V2AlC MAX phase in P63/mmc was studied in PET-OMAD-S (machine-learned potential), where its average volume per atom equals 11.7 Å3/atom.
HfSiC2 (11-20) in R3m, #160 (6.6 Å film) was studied in HSE06@PBE, where its calculated Eg^dir equals 1.697 eV.
Within DFT-LDA, Al3Si in P6_3/mmc, #194 is found to have an average volume per atom of 15.3 Å3/atom.
As measured, CrSe (P63/mmc) has a = 3.67, c = 6.01 Å (B8) and a density of 6.1 g/cm³ (hexagonal, 298 K). NiAs-type chromium(II) selenide in P6_3/mmc, #194 was studied in DFT (PBE) (remark: not the ground state), where its a-axis length equals 3.770 angstrom, its lattice parameter c equals 6.116 angstrom, its D_calc equals 5.778 g/cm3, its mean NN distance equals 2.660 angstrom and its minimum atomic pair distance r_min equals 2.660 angstrom.
Within DFT (PBEsol), VPdNi (110) in Imm2, #44 (8.6 Å film) is found to have an electron work function of 4.72 eV.
A 2D sheet of WMoS2Se2 in Cm, #8 (2 layers) was studied in r2SCAN+D3(BJ) (remark: doubtful), where its electron affinity (EA) equals 3.67 eV.
Cu substituting for Ti (CuTi) in Hf2ZrTiO8 in I-4, #82 (1 in 4) was studied in PET-OMat-S (machine-learned potential), where its substitutional energy equals 9.74 eV.
Hf3C2N (001) in I4/mmm, #139 (13.7 Å film) was studied in DFT (r2SCAN), where its electron work function equals 3.08 eV.
Within AM05, Fe3CoPdNi (010) in Amm2, #38 (5.5 Å film) is found to have an electron work function of 4.35 eV.
Within DFT (r2SCAN), TiSiN2O (010) in Cc, #9 (11.6 Å film) is found to have an ionization potential of 5.37 eV.
Within PBEsol+D3(BJ), the (10-10) surface of wurtzite CdSe in P63mc (11.2 Å film) (remark: doubtful: it includes the strain energy of another functional's geometry) is found to have a specific surface energy of 0.50 J m⁻².
When MoTe2 (P21/m) is measured, the formation enthalpy is -84 kJ/mol, or -0.2902 eV/atom (powder, 298.15 K, quoted from O'Hare and Hope). Within DFT (r2SCAN), 2H-molybdenum ditelluride (remark: doubtful: it includes the strain energy of another functional's geometry) is found to have a ΔHf of -0.30 eV atom⁻¹.